{"compound": "hafnium sulfide HfS₃", "space_group": "#11", "experimental value": "a = 5.092, b = 3.595, c = 8.967 Å (diffraction, on the paper's own axes), density 5.7 g/cm³", "method": "HSE06+D3", "lattice constant a [Å]": 5.079, "lattice constant b [Å]": 3.577, "lattice constant c [Å]": 9.121, "density [g/cm³]": 5.545, "mean distance to the nearest neighbour [Å]": 2.313, "β of the conventional cell [°]": 96.86}
{"compound": "indium sulfide InS", "space_group": "#58", "system": "(001) in-plane biaxial strain of +1.6%", "experimental value": "InS (orthorhombic, Pnnm): a = 4.451, b = 10.65, c = 3.946 Å (single crystal, 275 K, single-crystal X-ray diffraction, on the paper's own axes); unstrained InS (Pnnm): density 5.18 g/cm³", "method": "r²SCAN", "lattice constant a [Å]": 4.792, "lattice constant b [Å]": 10.82, "lattice constant c [Å]": 3.943, "density [g/cm³]": 4.771, "mean distance to the nearest neighbour [Å]": 2.544, "shortest distance from S to its first shell of neighbours [Å]": 2.544}
{"compound": "CdZn2STe2", "space_group": "I-4m2", "system": "+3% uniaxial strain along [001]", "method": "HSE", "lattice constant a [Å]": 4.224, "lattice constant c [Å]": 18.72, "density [g/cm³]": 5.274, "mean distance to the nearest neighbour [Å]": 2.574, "shortest distance from Cd to its first shell of neighbours [Å]": 2.805, "longest distance from Cd to its first shell of neighbours [Å]": 2.805}
{"compound": "Al₄SiGe₃P₄", "space_group": "#8", "system": "(001) in-plane biaxial strain of +1%", "method": "r²SCAN", "lattice constant a [Å]": 19.63, "lattice constant b [Å]": 3.941, "lattice constant c [Å]": 6.717, "density [g/cm³]": 3.075, "mean distance to the nearest neighbour [Å]": 2.388, "shortest distance from Al to its first shell of neighbours [Å]": 2.382}